NaGaTe2 (P-3m1), on the lattice of NaInTe2 by hybrid DFT (HSE06) => calculated VBM–CBM gap 0.58 eV
CaNbNO2 (I4cm, No. 108) by hybrid DFT (HSE06) => calculated VBM–CBM gap 2.84 eV; vs experiment: CaNbNO2 (Pnma): optical gap = 1.9 eV (powder, diffuse reflectance onset)
HfTiN2 (P-3m1, No. 164) by hybrid DFT (HSE06) => calculated VBM–CBM gap 0.00 eV
VN2S6 (R3, No. 146) by HISS => calculated VBM–CBM gap 0.00 eV
elpasolite Cs2LiYCl6 (Fm-3m) by DFT (r2SCAN) => calculated VBM–CBM gap 5.48 eV; vs experiment: band gap = 7.5 eV (estimate from optical spectroscopy)
lime (CaO) by DD-RSH-CAM => calculated VBM–CBM gap 6.99 eV; vs experiment: band gap = 7.0 eV
Zr3ScAg4 (I4mm, No. 107) by HISS+SOC => calculated VBM–CBM gap 0.00 eV
Sn3Ge2C (I-4m2) by HSE12s => calculated VBM–CBM gap 0.00 eV
GaAl3N4 (C2/m, No. 12), -3% biaxial strain in (001), no Poisson relaxation by HSE12 => calculated VBM–CBM gap 5.37 eV; vs experiment: Al0.75Ga0.25N (alloy, wurtzite, P63mc): band gap = 5.25 eV (film, 300 K, deep-UV photoluminescence)
MnFeAuC (P2/m) by PBEsol+DMFT => calculated VBM–CBM gap 0.00 eV
SiTe (Cmc21, No. 36) by M06-SX => calculated VBM–CBM gap 1.06 eV; vs experiment: SiTe (amorphous): optical gap = 1.24 eV (mobility edge to mobility edge transition, pump-probe reflectivity)
Ba4SbCl5 (Immm, No. 71) by rMS-RPBEl => calculated VBM–CBM gap 1.76 eV